BeSe in P63/mmc
functional: HSE06
optical dielectric constant: 10.10
wavenumber of the lowest optical phonon at the Γ point: -228 cm-1
max. Gamma-point phonon frequency (incl. LO/TO splitting): 525 cm-1
observed: BeSe (F-43m): electronic permittivity 6.1

cesium tin fluoride Cs2SnF6 in P-3m1
functional: r²SCAN
static k value: 6.3